MgZnSSe in P3m1, neutral Mg vacancy, 36-atom cell; DFT (PBEsol); mean outward displacement of first-shell atoms from the defect site: -0.264 Å; largest displacement magnitude among host-lattice atoms: 0.342 Å
In3Ag7 in P3m1; DFT (PBE); DOS within ~0.4 eV of EF: 0.325 states/eV per atom
FeMnTe2 in P-3m1, (10-10) slab, thickness t = 3.5 Å; DFT-LDA; total magnetic moment per atom: 1.39 μB/atom
PdPtSe4 in P2/m, I on the Se site (next to 1 Pd and 2 Pt), 1 out of 16; PBE+D3(BJ); DOS within ~0.4 eV of EF: 0.387 states/eV per atom
AlInCu2O4 in P-3m1; r2SCAN meta-GGA; average volume per atom: 11.8 A^3/atom
InNaK2P2 in C2/c, Sn on the In site, 1 out of 4; PBE+D3(BJ) (remark: doubtful: it includes the strain energy of another functional's geometry); substitution energy: 0.73 eV
α-titanium nitride bromide, 2D form, 2L; PBE+D3(BJ); cleaving energy: 0.29 J/m2
Ta2O2F3 in C2/c, Nb on the Ta site, 1 out of 8; r2SCAN meta-GGA (remark: doubtful); DOS within ~0.4 eV of EF: 0.354 states/eV per atom
Al4GeO8 in C2/m; DFT (PBE); theoretical direct band gap: 3.757 eV
Bi3SbSe3Te3 in Cm; PBE+D3(BJ); average volume per atom: 30.4 A^3/atom
Na2AlGaF8 in Amm2; PBEsol+D3 (remark: doubtful: it includes the strain energy of another functional's geometry); formation energy per atom: -3.04 eV atom⁻¹
AlBAsSb in R3m, (11-20) slab, thickness t = 3.9 Å; DFT (PBE); electron affinity: 4.06 eV
YScInN3 in Imm2, (010) surface, 7.0 Å film; DFT-LDA; theoretical bandgap energy: 1.12 eV
Bi2SeSCl2 in Pmc21; PBE+D3(BJ); electron band mass: 0.41 m_0
GeSi2N4 in Pm, Se on the N site (site 6 of 8), 1 out of 16; DFT (PBE); theoretical largest energy gap near the Fermi level: 1.433 eV; theoretical energy gap between occupied and unoccupied states: 0.371 eV
antifluorite diiridium phosphide, As on the P site, 1 out of 8; DFT (PBE); substitution energy: 1.39 eV
Zn3Cd2S3Se2 in R3m, (11-20) slab, thickness t = 3.9 Å; DFT (PBE) (remark: doubtful: it includes the strain energy of another functional's geometry); surface energy γ: 0.24 J/m2
rutile-type tungsten dioxide; DFT (PBE); DOS within ~0.2 eV of EF: 0.286 states/eV per atom
NbWSe4 in C2/m; r²SCAN+D3(BJ); a-axis lattice constant: 26.42 Å; b: 3.382 Å; unit-cell parameter c: 5.850 Å; density ρ: 7.721 g/cc; average nearest-neighbor distance: 2.542 Å; β angle of the conventional unit cell: 102.7 °
alpha-quartz germania in P3221, (0001) slab, thickness t = 5.6 Å; HSE06@PBE; theoretical bandgap energy: 3.92 eV [experiment: bulk GeO2 (hexagonal, quartz type, P3121): band gap = 6.6 eV]
LaCeO2Te in I4mm, (100) surface, 4.1 Å film; HSE06 hybrid DFT; total magnetic moment per atom: 0.20 μB/atom
zinc tin phosphide in P-4m2, neutral antisite P on the Zn sublattice, 32-atom cell, chemical potentials of the pure elements; DFT (PBE); defect formation enthalpy ΔHf: 3.03 eV
GaIn3P4 in R3m, neutral vacant In site (site 2 of 3), 32 atoms per supercell; DFT (PBEsol); mean outward displacement of first-shell atoms from the defect site: -0.274 Å; largest displacement magnitude among host-lattice atoms: 0.311 Å
Ti3Ni3Al2 in Pm, Cu substituting for Ni (site 2 of 3), 16.7% Cu; DFT (PBEsol); DOS within ~0.4 eV of EF: 0.927 states/eV per atom
RuCoAl2 in P21, (001) surface, 9.3 Å film; DFT (PBE) (remark: doubtful: it includes the strain energy of another functional's geometry); surface energy γ: 2.22 J/m2
L12-ordered PtFe3; LDA (VWN); DOS within ~0.2 eV of EF: 1.391 states/eV per atom; spin polarisation in the vicinity of the Fermi level: -10.22 %; largest local magnetic moment (spin contribution): 2.394 Bohr magnetons [experiment: ordered moment = 2.7 μB (for Fe)]
Sn5SiGe6 in P3m1; PET-OMat-S (machine-learned potential); stiffness matrix element C44: 26.33 GPa; Voigt-Reuss-Hill Poisson ratio ν_VRH: 0.236; empirical Vickers hardness estimate: 4.523 GPa
gallium(II) selenide in P63/mmc, (11-20) slab, thickness t = 5.8 Å; PBE+SOC; DOS within ~0.4 eV of EF: 0.314 states/eV per atom
SnVNb2 in Ama2, (010) slab, thickness t = 7.3 Å; DFT (PBE); work function Φ: 4.44 eV
WRuO4, (100) film, about 10 Å thick ({110} on the underlying tetragonal axes), with Se for the outermost O; DFT-LDA; work function Φ: 4.93 eV
RbO3Cl in R3m, (11-20) slab, thickness t = 6.1 Å; DFT (PBE); electron affinity: 1.16 eV
GaAlIn10N12 in I-42m; PET-OMat-S (machine-learned potential); Voigt–Reuss–Hill shear modulus: 60.88 GPa; VRH Young's modulus: 157.5 GPa; maximum phonon frequency at Γ (simulation cell): 592.6 cm⁻¹; ΔH_mix relative to In5AlN6 (P-4m2) and In5GaN6 (P-4m2): -0.086 meV atom⁻¹; Voigt-Reuss-Hill Poisson ratio ν_VRH: 0.293; empirical Vickers hardness estimate: 9.193 GPa